Formula & Symmetry & Method & Resistivity ρ at 300 K [μΩ-cm] & experiment \\
\hline
SnAs$_3$ & R$\bar{3}$m, #166 & r2SCAN & 28.2 & - \\
AlB2-type YB$_2$ & - & r2SCAN & 14.6 & resistivity 39 μΩ cm (300 K) \\
L12 UIr$_3$ & - & r2SCAN & 30.1 & resistivity 34 μΩ cm (AuCu3 type, polycrystal, 300 K, residual resistivity subtracted) \\
BaAu$_2$ & P6/mmm, #191 & r2SCAN & 18.7 & - \\
NaNb$_3$B$_8$ & P6/mmm, #191 & r2SCAN & 15.8 & - \\
ThRh2Si2 & I4/mmm & r2SCAN & 21.5 & - \\
PbTaS$_2$ & P6$_3$/mmc, #194 & PBEsol & 18.4 & - \\
Heusler LiAg2In & Fm-3m & PBEsol & 7.1 & - \\
HfTe & P4/nmm, #129 & r2SCAN & 84.5 & - \\
Lu2PS & R-3m & PBEsol & 13.2 & - \\
Ni3CdSnS2 & R-3m & PBEsol & 37.2 & - \\
LiScB2C2 & P-6m2 & PBEsol & 10.2 & - \\
TiCuSiAs & P4/nmm, #129 & PBEsol & 27.6 & - \\
NbSiAs & P4/nmm, #129 & PBEsol & 38.6 & resistivity 410 μΩ cm (300 K) \\
TiO & P$\bar{6}$2m, #189 & PBEsol & 23.7 & TiO (phase not stated): resistivity 170 μΩ cm \\
Ti$_5$Sn$_3$Se & P6$_3$/mcm, #193 & r2SCAN & 68.4 & - \\